At the PBE level, IrCo5 (Amm2) shows a V/N of 11.6 Å3/atom.
At the MACE-MPA-0 (machine-learned potential) level, PbSi4C3Ge2 (P3m1, no. 156) shows a V/N of 15.6 Å3/atom.
At the PET-OMAD-S (machine-learned potential) level, Al3P2As (P3m1, no. 156) (ε_[1-100] = -0.75%, uniaxial) shows a V/N of 21.2 Å3/atom.
At the PBE+D3 level, ZnSiN2 (R3m, no. 160) shows a V/N of 10.7 Å3/atom.
At the SevenNet-l3i5 (machine-learned potential) level, MnCoNi2 (Pmmm, no. 47) shows a V/N of 11.3 Å3/atom.
At the SevenNet-0+D3(BJ) (machine-learned potential) level, Ca3Ga2O5Cl2 (I4/mmm, no. 139) (ε_[110] = -1%, uniaxial) shows a V/N of 14.0 Å3/atom.
In experiments on LuTaO4 (P2/c), the volume is 11.92 Å³/atom (diffraction). At the SevenNet-0 (machine-learned potential) level, LuTaO4 (P-4m2) shows a V/N of 11.2 Å3/atom.
At the PBEsol level, ordered Ta0.5Nb0.5As0.5P0.5 (Pmm2, no. 25) (ε_[010] = +1.6%, uniaxial) shows a V/N of 16.4 Å3/atom.